At the r²SCAN+D3(BJ) level, realgar (AsS) [P21/c] (+3.6% shear strain between [010] and [001]) shows a mean distance to the nearest neighbour of 2.239 Å, a shortest distance from S to its first shell of neighbours of 2.236 Å and a longest distance from S to its first shell of neighbours of 2.255 Å.
At the r²SCAN level, ordered Na0.5Li0.5MgF3 [No. 38] ((100) biaxial strain, ε = -2%) shows a longest distance from Li to its first shell of neighbours of 1.969 Å.
According to PET-MAD-S 1.6 (machine-learned potential), wurtzite zinc selenide [No. 186] ((0001)-plane biaxial strain: +3%, cell clamped out of plane) has a lowest optical phonon at the zone centre (negative if imaginary) of 56.49 cm⁻¹.
At the DFT-LDA level, AlInScN3 [No. 156] ((10-10) biaxial strain, ε = -1.5%) shows a mean electron mass of 0.52 m_e.
According to rev-vdW-DF2, BiFeO3 (bismuth ferrite) [No. 99] ((001) biaxial strain, ε = +3%) has a strain normal to the (001) plane of -4.411 %.
At the PBE+D3(BJ) level, CuMgPCl [No. 160] shows an energy of formation of -0.67 eV/atom.
According to GGA-PBE, PdPtSi2 [No. 31] (uniaxially strained by +2% along [010]) has a lattice constant a of 3.528 Å, a lattice constant b of 5.746 Å, a lattice constant c of 6.047 Å, a density of 9.691 g/cm³, a mean distance to the nearest neighbour of 2.453 Å and a shortest distance from Si to its first shell of neighbours of 2.447 Å.
According to rSCAN, ordered YGa0.5Al1.5N3 [No. 156] has a mean electron mass of 0.45 m_e.
According to Stillinger-Weber (force field), a 2D sheet of MoTe2 (molybdenum ditelluride) (in-plane uniaxial ε = -0.8%, ⊥ shortest lattice translation) has a lowest optical phonon at the zone centre (negative if imaginary) of 116.7 cm⁻¹.
According to MACE-MPA-0+D3(BJ) (machine-learned potential), SnGeSiN4 [No. 11] ((001) biaxial strain, ε = -3%) has an energy relative to the unstrained cell of 18.43 meV/atom and a mean in-plane stress, positive in tension of -7.777 GPa.
According to GGA-PBE, AlYSc4N6 [No. 5] has a bulk modulus of 191 GPa.
According to PBE+D3(BJ), CuTe2I [P21/c] has a lattice constant a of 8.744 Å, a lattice constant b of 4.688 Å, a lattice constant c of 12.81 Å, a density of 6.276 g/cm³, a mean distance to the nearest neighbour of 2.571 Å and a β of the conventional cell of 116.1 °. In experiments on it, a = 8.665, b = 4.914, c = 16.496 Å (single crystal, 293 K, single-crystal X-ray diffraction, on the paper's own axes).
At the HSE06@PBE level, ordered Mg0.5Cd0.25Zn0.25O [No. 156] ((11-20) biaxial strain, ε = -2%) shows a computed band gap of 2.41 eV.
At the SevenNet-0 (machine-learned potential) level, NbSe2F [No. 38] shows a volume of 27.8 Å³/atom.
According to PET-OMat-S (machine-learned potential), marcasite-type osmium diantimonide has a volume of 22.1 Å³/atom. When OsSb2 (Pnnm) is measured, the volume is 20.95 Å³/atom (diffraction).
According to r²SCAN, ordered Mg0.5Zn0.5O [No. 12] (uniaxially strained by +1% along [010]) has a volume of 9.6 Å³/atom.
According to GGA-PBE, Li6NBr3 [I4/m] has a computed smallest direct gap of 2.382 eV.
According to GFN1-xTB (tight binding), AgCuCl2 [R3m] (at 1.5 GPa) has a lowest optical phonon at the zone centre (negative if imaginary) of 36.53 cm⁻¹.
According to TPSS, ordered LiTa0.5Nb0.5O3 [No. 148] ((0001) biaxial strain, ε = +1.6%) has a computed band gap of 2.92 eV.
At the r²SCAN level, Nb2O5 [Pmmn] (remark: doubtful: it includes the strain energy of another functional's geometry) shows an energy relative to the I4/mmm structure of -156.1 meV/atom.
According to GGA-PBE, ScNbO4 [I-4m2] has an energy of formation of -3.00 eV/atom.
At the r²SCAN level, ordered Na0.5Li0.5MnO2 [No. 74] shows a net moment of 1.00 μB/atom.
At the GGA-PBEsol level, ordered MgSn0.5Ge0.5O3 [No. 146] shows a computed band gap of 2.59 eV.
According to GGA-PBE, ordered LiCaAs0.5Sb0.5 [No. 99] has a lowest optical phonon at the zone centre (negative if imaginary) of -148.7 cm⁻¹.